Computed values

Sc3Cu in Immm, (010) surface, 4.8 Å film; HISS; calculated band gap E_g: 0.00 eV
Ge2Sc in Cmcm, #63, (100) face, film 3.9 angstroms in thickness; HISS; calculated band gap E_g: 0.00 eV [observed: bulk Ge2Sc (Cmcm): band gap = 0 eV (a metal, no gap)]
AlCuIrTi in F-43m, #216, (110) face, film 8.5 angstroms in thickness; DFT (PBEsol); calculated band gap E_g: 0.00 eV
Ag2BrCl in I-42d, #122, (110) face, film 4.2 angstroms in thickness; HSEsol; calculated band gap E_g: 3.49 eV
Pt5Ta in C2/m, #12; hybrid DFT (HSE06); calculated band gap E_g: 0.00 eV
C2Sc3Y3 in C2, #5; hybrid DFT (HSE06); calculated band gap E_g: 0.00 eV
NbTi8 in I4/mmm, #139, (110) face, film 6.1 angstroms in thickness; DFT (r2SCAN); calculated band gap E_g: 0.00 eV
As2BK3 in C2/c, #15, (110) face, film 19.0 angstroms in thickness; HISS; calculated band gap E_g: 1.99 eV
AlSbTe3 in P21/m, #11, (010) face, film 6.1 angstroms in thickness; hybrid DFT (HSE06); calculated band gap E_g: 1.49 eV
Ag2ZnF5 in Cmcm, (001) surface, 5.3 Å film; HISS; calculated band gap E_g: 0.00 eV
Pt2S3Se in C2/m; DFT-LDA; calculated band gap E_g: 0.78 eV
GeLaRu in P4/nmm, #129, (100) face, film 17.2 angstroms in thickness; HISS; calculated band gap E_g: 0.00 eV
In2Ni2Sr in C2/m, #12, (001) face, film 9.6 angstroms in thickness; PBEsol+DMFT; calculated band gap E_g: 0.00 eV
AlAs6In5 in P31m, #157; hybrid DFT (HSE06); calculated band gap E_g: 0.76 eV
FrHPo in Amm2, (010) surface, 12.5 Å film; HISS; calculated band gap E_g: 0.00 eV
Co2PtSi2 in P4/mbm, #127, (100) face, film 16.5 angstroms in thickness; hybrid DFT (HSE06); calculated band gap E_g: 0.00 eV